PBEsol predicts that Ba2H3NO6 (P-62m) has a static dielectric constant of 9.9.

r2SCAN predicts that B1 LiCl (+4.5% (110) biaxial strain) has a static dielectric constant of 26.1. Experimentally, unstrained LiCl (Fm-3m) has a static permittivity of 11.86 (290 K).

PBE predicts that tetragonal HfO2 has a static dielectric constant of 135.3. Measurements on HfO2 (phase not stated) find a static permittivity of 25 (298 K).

PBE+D3(BJ) predicts that WSSe (P-3m1) (shear strain of +1.5% between the [1-100] and [11-20] directions) has a static dielectric constant of 12.5.

PBEsol gives delafossite CuAlO2 (R-3m) a static dielectric constant of 9.5. Experimentally, it has a static permittivity of 5.5 (single crystal, along c, polarized infrared reflectance).

PBEsol gives ordered Al0.5In0.5GaO3 (P-3m1) a static dielectric constant of 16.6.

PBEsol predicts that 2H-SiC (P63mc) (at 5 GPa) has a static dielectric constant of 10.5. In the lab, SiC (hexagonal (listed as wurtzite), P63mc) at ambient pressure shows a static permittivity of 10.32.

PBEsol gives Cs2AgSbF6 (Fm-3m) a static dielectric constant of 12.7.

PBEsol predicts that Ge3N4 (P31c) (-2.4% biaxial strain in the (0001) plane) has a static dielectric constant of 10.1. In experiments on Ge3N4 (phase not stated), the static permittivity is 6.5 (film).

PBEsol predicts that ordered In0.5Al0.5N (P3m1) (+1% axial strain in the [0001] direction) (remark: doubtful) has a static dielectric constant of 11.1.

PBEsol gives ordered Ga0.5Al0.5P0.5As0.5 (P3m1) (+1% biaxial (0001) strain at constant perpendicular cell length) (remark: doubtful) a static dielectric constant of 12.8.

PBE predicts that tetragonal PbTiO3 (P4mm) (-2.25% uniaxial strain along [001]) has a static dielectric constant of 36.4. In experiments on unstrained PbTiO3 (perovskite, P4mm), the static permittivity is 200 (approximate value).

PBE predicts that ordered Ga0.25Al0.75N (P-43m) has a static dielectric constant of 9.1.

PBEsol gives ordered Cd0.5Zn0.5Te (P3m1) (remark: doubtful) a static dielectric constant of 12.1.

r2SCAN predicts that ordered Mg0.5Zn0.5O (P3m1) (-3% biaxial (10-10) strain at constant perpendicular cell length) has a static dielectric constant of 12.6.

PBEsol predicts that wurtzite ZnS (P63mc) (started as wurtzite) has a static dielectric constant of 8.8. In experiments on ZnS (phase not stated), the static permittivity is 8.3 (bulk value).

PBEsol predicts that α-CsCl (Pm-3m) (+0.75% biaxial strain in the (001) plane) has a static dielectric constant of 8.6. Experiment gives unstrained CsCl (Pm-3m) a static permittivity of 7.2 (table mostly at 300 K).

PBE gives CaTiO3 (R-3) a static dielectric constant of 20.3. Experiment gives CaTiO3 (perovskite) a static permittivity of 170 (at 50 Hz).

PBE+D3(BJ) predicts that 2H-SnS2 (P-3m1) (+1% (0001) biaxial strain) has a static dielectric constant of 15.9. In experiments on unstrained SnS2 (P-3m1), the static permittivity is 17.8 (in the basal plane).

PBEsol gives Ta2O5 (Pbam) (-2% (001) biaxial strain) a static dielectric constant of 12.9. Experimentally, unstrained Ta2O5 (amorphous) has a static permittivity of 25.

LDA predicts that ZnSiN2 (R3m) (remark: doubtful) has a static dielectric constant of 10.3.

PBEsol predicts that w-BN (P63mc) (+3% uniaxial strain along [0001], other dimensions held) has a static dielectric constant of 7.1. In the lab, unstrained BN (phase not stated) shows a static permittivity of 7.1.

PBE gives PbSi9 (I-4) (remark: doubtful) a static dielectric constant of 16.0.

r2SCAN+D3(BJ) predicts that YScGaN3 (P3m1) has a static dielectric constant of 46.7.